First-principles data

Compound  Space group  System  observed  Functional  Volume per atom [A^3/atom]
CaNiCu2  R3m  -  -  PET-OMat-S (machine-learned potential)  17.7
ordered PtSe1.2Te0.8  P3m1  under 1 GPa pressure  -  rVV10  23.0
RuSc2Zn2  I4/mmm  -  -  r2SCAN+SOC  16.9
MoSe3  Imma  -  -  PET-MAD-S 1.6 (machine-learned potential)  23.1
AlHf2Si2  Immm  -  -  r2SCAN meta-GGA  16.6
LiAs3  C2/m  -  -  rSCAN  19.9
In3Pd3Pt3Sc2Zr  Imm2  +2% isotropic strain within the (100) plane  -  GGA-PBEsol  17.6
PtSr2Zn  R3m  -  -  rSCAN  33.4
Al3CoTi2  P4/mmm  -  -  GGA-PBEsol  14.3
ordered NiS0.5Te0.5  P-4m2  -  -  r2SCAN meta-GGA  18.5
zinc blende MgSe  -  -  -  PBEsol+D3  26.0
BiCuSn  P63mc  under 1 GPa pressure  -  LAK  27.7
SScSeTl  P-6m2  -  -  DFT-LDA  22.6
Al4P2AsSb  Pmm2  -  -  r2SCAN meta-GGA  23.1
KPN2  Fd-3m  -  -  r2SCAN meta-GGA  12.7
VZrCN  R3m  -  -  rSCAN  10.6
β-GaTe  -  -  GaTe (C2/m): volume 29.94 Å³/atom (diffraction)  DFT-LDA  29.3
Al2SSe3Sn2  Fmm2  [010] axis strained uniaxially by -3%  -  HSE06 hybrid DFT  25.6
Hg2Cd2Se3Te  P-4m2  -  -  GGA-PBEsol  29.9
In2N4ScY  P4mm  -2% isotropic strain within the (001) plane  -  SevenNet-l3i5+D3(BJ) (machine-learned potential)  12.6
BaCaBiF  P4/nmm  -  -  BEEF-vdW  32.1
Sb2SeY3  P-3m1  -  -  WC  27.0
CdCu2S2Te2Ti  Fmm2  under 2 GPa pressure  -  HSE06 hybrid DFT  23.7
Cs2KP  Fm-3m  -  -  GGA-PBEsol  36.9
HfRuFeGe  F-43m  -  -  r2SCAN meta-GGA  14.1
Ag5Sr  P6/mmm  -1.5% isotropic strain within the (11-20) plane  unstrained Ag5Sr (P6/mmm): volume 21.47 Å³/atom (diffraction)  GGA-PBEsol  20.6
GeHfSe8Si2  Cmm2  -  -  r2SCAN meta-GGA  23.1
Nb5In  P4/mmm  -  -  PET-MAD-S 1.6 (machine-learned potential)  18.8
CSi  P3m1  -  CSi (R3m): volume 10.33 Å³/atom (diffraction)  r2SCANh  10.3
CdRhScZn3  R3m  -  -  PET-OMAD-S (machine-learned potential)  15.3
ordered Hf0.5Ti0.5Au  P4mm  -2.25% isotropic strain within the (001) plane  -  r2SCAN meta-GGA  17.8
Ag2Al  C2/m  -  -  EAM (force field)  17.0